Compound  Symmetry  Functional  Compression modulus [GPa]  observed
C2H8CaO6P2  C2/c  r²SCAN+rVV10  21  -
HfTi5C6  C2/m, no. 12  r2SCAN  257  -
Hf2TiSe4  C2/m  r2SCAN  71  -
Ta5WAs2  Immm, no. 71  r2SCAN  198  -
Cs3LaAc2S6  C2/m, no. 12  r²SCAN+rVV10  40  -
NbPd8Al2  C2/m  r2SCAN  182  -
Sr6Te3SeS2  C2/m, no. 12  r²SCAN+rVV10  43  -
Sc6Se5  C2/m, no. 12  r2SCAN  78  -
K2PbO3  Cmc21  r2SCAN  45  -
YCo2As2  I4/mmm, no. 139  r2SCAN  131  -
Y2Pt3  C2/m, no. 12  r2SCAN  132  -
cubic perovskite RbSrCl3  -  r²SCAN+rVV10  24  -
Ca4Al6CrO16  I-4, no. 82  r2SCAN  79  -
Cs2Na2B10O17  C2/c, no. 15  r2SCAN  37  -
SnGe6Se8  R-3, no. 148  r²SCAN+rVV10  27  -
Nb3SiB  Cmcm  r2SCAN  208  -
Zn4P6N12Se  I-43m  r2SCAN  166  -
schreibersite (triiron phosphide)  -  r2SCAN  179  bulk modulus = 162.1 GPa (single crystal, 300 K, single-crystal XRD in a diamond anvil cell with neon)
Sc4GeSbTe2  P2/m  r2SCAN  70  -
Ru2RhGa3  Cmmm  r2SCAN  222  -
Sc2NbSi2  P4/mbm  r2SCAN  116  -
FeNi4Al5  P4/mmm, no. 123  r2SCAN  160  -
K3Na2SnAs3  Cmce, no. 64  r²SCAN+rVV10  23  -
La2PtAl  Amm2, no. 38  r2SCAN  63  -
Rb4U3O8(AsO4)2  P21/m, no. 11  r2SCAN  42  -
Ti2Ni2GaBi  I-42d, no. 122  r2SCAN  131  -
orthorhombic lanthanum disulfide  -  r2SCAN  71  -
La3WN5  I4/mcm, no. 140  r2SCAN  128  -
Y4Pt3Cu  Pmm2, no. 25  r2SCAN  99  -
NiCu2Al6  Immm, no. 71  r2SCAN  111  -
La2Fe2GeSi  P4mm, no. 99  r2SCAN  66  -
BaV2F6  P-31m, no. 162  r²SCAN+U  64  -